crystal  space group  case  theory  remark  result  lab value
rock-salt PbTe  Fm-3m  (001) surface, 9.8 Å film  r2SCAN+rVV10  -  calculated smallest direct gap 1.102 eV  bulk PbTe (rocksalt, Fm-3m): smallest direct gap = 0.32 eV (300 K)
alpha-MoTe2  -  ε_biaxial = +2%, strain plane (0001)  rev-vdW-DF2  -  calculated widest gap near the Fermi level 0.620 eV; calculated gap between filled and empty levels 0.620 eV  unstrained MoTe2 (2H, P63/mmc): band gap = 0.88 eV (300 K, infrared measurement at ambient conditions)
SnCN2H5IBr2  Pm, monoclinic  -  LDA  -  energy of formation -0.63 eV per atom  -
Sb2SSeTe  R3m, rhombohedral  -  r2SCAN+D4  -  hole mass (harmonic mean over directions) 0.596 m_e  -
ZrHfO4  Pmmn, orthorhombic  (100) facet, 3.6 Å thick film  PBE0@PBE  -  electron affinity 1.41 eV  -
FeLiP  P4/nmm, tetragonal  Se_P center, sublattice concentration 1/8  PBEsol  -  lattice constant a 3.680 Å; lattice constant c 5.862 Å; mean distance from the doped site to its 4 nearest neighbours 2.296 Å; change in volume per atom 1.005 %  -
BiCuSCl2  Cmcm, orthorhombic  Zn_Cu center, 16.7% Zn-doped  r2SCAN+D3(BJ)  -  lattice constant a 4.175 Å; lattice constant b 12.28 Å; lattice constant c 8.507 Å; mean distance from the doped site to its 2 nearest neighbours 2.354 Å; change in volume per atom 2.275 %  -
Ir2P  Fm-3m  Sb substituting for P, 1 in 8  PBE  -  density of states within about 0.4 eV of the Fermi level 0.364 states/eV per atom  -
trigonal Se  P3221, trigonal  N_i⁰ center, supercell size: 27 atoms, reference: pure elements  PET-OMat-S (machine-learned potential)  doubtful: it includes the strain energy of another functional's geometry  defect formation energy 3.05 eV  -
Al2CS  R3m, rhombohedral  (11-20) facet, 6.9 Å thick film  PET-OMAD-S+D3(BJ) (machine-learned potential)  -  surface energy 1.58 J/m²  -
NbTiZrN3  C2, monoclinic  -  r2SCAN  -  density of states within about 0.4 eV of the Fermi level 0.395 states/eV per atom  -
FeB-type LaSi  Pnma, orthorhombic  (010) facet, 4.0 Å thick film  PBE+D4  -  ionization potential 2.49 eV  -
2H-WSSe  -  two-dimensional structure, 3 monolayers  r2SCAN+rVV10  -  calculated smallest direct gap 0.587 eV  WSSe (alloy, P63/mmc): optical gap = 1.77 eV (1 layer, micro-photoluminescence peak)
AlGa3N3As  P3m1, trigonal  V_N⁰ center (site 3 of 6), periodic cell with 48 atoms  PBEsol  -  mean outward shift of the defect site's first shell of neighbours -0.079 Å; largest shift of a host atom 0.201 Å  -
Al2Ga2Sb3As  Pm, monoclinic  -  LDA  -  energy of mixing from GaAlSb2 and GaAlAs2 in the R3m structure 12.37 meV/atom  -
Zn3CdO4  P3m1, trigonal  V_O⁰ center (site 1 of 4), supercell size: 32 atoms, reference: pure elements  LDA  doubtful: it includes the strain energy of another functional's geometry  defect formation energy 4.62 eV  -